Calculated properties

r²SCAN+rVV10 run on MgSn3Te4 [No. 123] finished: centroid of the phonon DOS = 87 cm⁻¹, Debye temperature from the first moment of the phonon density of states = 167 K, largest phonon band gap = 0 cm⁻¹, ZPVE = 16.2 meV/atom, isochoric specific heat capacity (298 K) = 0.220 J/g·K
DFT-r2SCAN run on Al2CaS4 [No. 62], temperature: 600 K finished: phonon frequency below which 50% of the heat is carried for a grain size of 100 nm = 64 cm⁻¹, phonon frequency below which 90% of the heat is carried for a grain size of 100 nm = 199 cm⁻¹
r²SCAN+rVV10 run on CdAs2 [I4122], at 600 K finished: κ_L,a = 1.3 W/(m·K), lattice thermal conductivity along the b axis = 1.3 W/(m·K), κ_L,c = 2.6 W/(m·K)
DFT-r2SCAN run on GaLaO6Te [No. 163] finished: cell volume per atom = 13.4 Å³ per atom
DFT-r2SCAN run on Ge2LaPd2 [No. 139] finished: maximum phonon frequency = 225 cm⁻¹, centroid of the phonon DOS = 125 cm⁻¹, Debye temperature from the first moment of the phonon density of states = 240 K, largest phonon band gap = 25 cm⁻¹, ZPVE = 23.2 meV/atom, isochoric specific heat capacity (298 K) = 0.242 J/g·K [lab value: Debye temperature = 291 K (ThCr2Si2-type, calorimetric, thermal relaxation calorimetry)]
DFT-r2SCAN run on LaMnOSb [No. 129] finished: rms vibrational amplitude of lanthanum along a single axis at T = 0 K = 0.035 angstrom, rms vibrational amplitude of manganese along a single axis at T = 0 K = 0.048 angstrom, rms vibrational amplitude of antimony along a single axis at T = 0 K = 0.039 angstrom, rms vibrational amplitude of oxygen along a single axis at T = 0 K = 0.059 angstrom
r²SCAN with spin–orbit coupling run on chalcopyrite ZnSiP2 [I-42d] finished: intrinsic carrier concentration n_i at T = 900 K = 5.2e+15 cm^-3
r²SCAN+U run on βII-Li2MnO4Si, temperature: 300 K finished: phonon frequency at which cumulative κ_lat reaches 50% of the total = 70 cm⁻¹, phonon frequency at which cumulative κ_lat reaches 90% of the total = 182 cm⁻¹
DFT-r2SCAN run on BiRhS [No. 198] finished: maximum phonon frequency = 313 cm⁻¹, centroid of the phonon DOS = 186 cm⁻¹, Debye temperature from the first moment of the phonon density of states = 357 K, largest phonon band gap = 58 cm⁻¹, ZPVE = 34.6 meV/atom, isochoric specific heat capacity (298 K) = 0.201 J/g·K
DFT-r2SCAN run on F2Ge2Ho3LiO8 [No. 15], temperature: 300 K finished: force from third-order IFCs as % of that from second-order IFCs at classical thermal displacements = 15, 100 × τ_4ph⁻¹/τ_total⁻¹ for heat-carrying modes = 9, percentage contribution of tunneling to thermal conductivity = 17
DFT-r2SCAN run on CrLa2O6 [No. 15] finished: wavenumber shift per unit pressure of the highest-lying mode = 3.1 cm-1/GPa, Grüneisen parameter γ_i of the highest-wavenumber mode = 0.36, minimum mode Grüneisen parameter γ_min (ω ≥ 50 cm-1) = 0.09, incompressibility = 109 GPa
r²SCAN+rVV10 run on ordered Hg0.25Zn0.75Te [No. 31], temperature: 300 K finished: phonon frequency below which 50% of the heat is carried for a grain size of 100 nm = 47 cm⁻¹, phonon frequency below which 90% of the heat is carried for a grain size of 100 nm = 91 cm⁻¹